DFT results

Within optB88-vdW, hexagonal Mo2N [No. 194] (remark: without LO-TO splitting) is found to have a highest optical phonon frequency at Γ of 553 cm⁻¹.

In experiments on unstrained MgTiO3 (R-3), the volume is 10.25 Å³/atom (diffraction). geikielite (MgTiO3) [No. 148] (-1.5% axial strain in the [0001] direction) was studied in rigid-ion Morse (force field), where its V/N equals 10.5 A^3/atom.

Within HISS, rhombohedral ordered Mg0.2Cd0.8Se [No. 160] is found to have a computed Eg (direct) of 2.150 eV, a hole effective mass mh* harmonically averaged over directions of 0.366 mₑ, a modulus of rigidity (Hill average) of 17.73 GPa, a Hill-averaged Young's modulus of 47.93 GPa, a c11 of 82.93 GPa and a c12 of 41.98 GPa.

Within DFT (PBEsol), HfSi2 [Cmcm] (on the lattice of NbSi2) is found to have a lowest optical-branch frequency at the BZ center (negative for an imaginary mode) of 133.0 cm⁻¹.

orthorhombic SmYO2Br2 [No. 74] (under biaxial strain of +0.5% in the (001) plane) was studied in HSE06+D3(BJ), where its magnetization M equals 0.83 Bohr magnetons per atom.

Within hybrid DFT (HSE06), orthorhombic Mg2GeZnO4 [No. 25] is found to have a computed electronic band gap of 2.37 eV.

β-MoB [Cmcm] (+3.6% biaxial strain in the (100) plane, other dimensions held) was studied in MACE-MPA-0 (machine-learned potential) (remark: without LO-TO splitting), where its highest optical phonon frequency at Γ equals 535 cm⁻¹.

PdTl2F6 [Fm-3m] (-2.25% uniaxial strain along [110], other dimensions held) was studied in DFT (r2SCAN), where its ⟨dNN⟩ equals 2.150 angstrom, its shortest F–neighbor distance in the first coordination shell equals 1.918 angstrom and its longest F–neighbour distance in the first coordination sphere equals 1.918 angstrom.

Within AK13, orthorhombic MgAlInSe4 [No. 74] is found to have an average high-frequency dielectric constant of 5.665 and a polarization-averaged long-wavelength refractive index of 2.380.

Within DFT (LDA), CuO [P42/mmc] is found to have a mean density of states in a window of roughly ±0.4 eV centred on EF of 0.564 states/eV per atom.

orthorhombic La4CuIn3 [No. 25] was studied in HISS+SOC, where its V/N equals 31.4 A^3/atom.

rhombohedral Al2NP [No. 160] (under 5 GPa) was studied in DFT (r2SCAN), where its ΔV/V0 equals -3.733 %.

Within DFT (LDA), orthorhombic CsNO2 [No. 44] is found to have a V/N of 23.2 A^3/atom.

rhombohedral Sn2Ge2SSe3 [No. 160] (-1.5% axial strain in the [11-20] direction) was studied in hybrid DFT (HSE06), where its computed Eg (direct) equals 0.444 eV, its strain energy equals 0.923 meV atom⁻¹ and its stress along the uniaxial loading direction (positive for tension) equals -0.771 GPa.

rhombohedral ordered Sc0.5In0.5N [No. 166] was studied in DFT (LDA), where its hole effective mass mh* harmonically averaged over directions equals 0.397 mₑ.

Within DFT (r2SCAN), SrThBr6 [R-3] (-2% biaxial strain in the (0001) plane) is found to have a static k value of 7.5.

Within GFN1-xTB (tight binding), SnSi3 [Cmcm] (-2.25% biaxial strain in the (100) plane) is found to have a V/N of 23.3 A^3/atom.

Within PET-OMat-S (machine-learned potential), orthorhombic La2Cu2Sn [No. 71] is found to have a lowest optical-branch frequency at the BZ center (negative for an imaginary mode) of 61.80 cm⁻¹.

tetragonal ScZrV2Sb2 [No. 107] was studied in hybrid DFT (HSE06), where its E_form equals -0.65 eV atom⁻¹.

Within vdW-DF-cx, monoclinic ordered In0.5Al0.5Cl3 [No. 5] (under biaxial strain of +0.5% in the (001) plane) is found to have a strain energy of 0.287 meV atom⁻¹ and a direction-averaged in-plane stress σip (positive for tension) of 0.363 GPa.

Experiment gives unstrained CeCuGe (P63/mmc) a volume of 21.15 Å³/atom (diffraction). Within DFT (PBEsol), CeCuGe [P63/mmc] (+1.6% biaxial strain in the (0001) plane) is found to have a V/N of 19.7 A^3/atom.

tetragonal WIr2Ga [No. 123] was studied in BEEF-vdW, where its mean density of states in a window of roughly ±0.2 eV centred on EF equals 0.387 states/eV per atom and its average vF equals 6.504 10⁵ m/s.

Within LAK, tetragonal CsLiMnTe2 [No. 119] (under biaxial strain of -0.8% in the (001) plane) (remark: not the ground state) is found to have a magnetization M of 1.00 Bohr magnetons per atom.

monoclinic CuPb2As3 [No. 9] (under biaxial strain of +3% in the (010) plane) was studied in r2SCAN+SOC, where its mean density of states in a window of roughly ±0.4 eV centred on EF equals 0.252 states/eV per atom.